DFT results

According to G₀W₀@r²SCAN, cubic cesium trichlorostannate (space group Pm-3m) (on the r2SCAN+rVV10 structure) has a calculated minimum direct band gap of 2.00 eV. As measured, it has an optical gap of 2.83 eV (at room temperature, by diffuse reflectance, on a powder).

According to RPBE, chalcopyrite silver aluminium telluride has a calculated minimum direct band gap of 1.06 eV. Experiment gives it a band gap of 2.27 eV (chalcopyrite, direct).

At the LAK level, post-perovskite calcium iridate shows a C33 of 343 GPa, a C44 of 69.1 GPa and a C66 of 71.1 GPa.

According to PBE+U, kotoite-type nickel orthoborate has a spin magnetic moment μS on the nickel atom of 1.73 μ_B.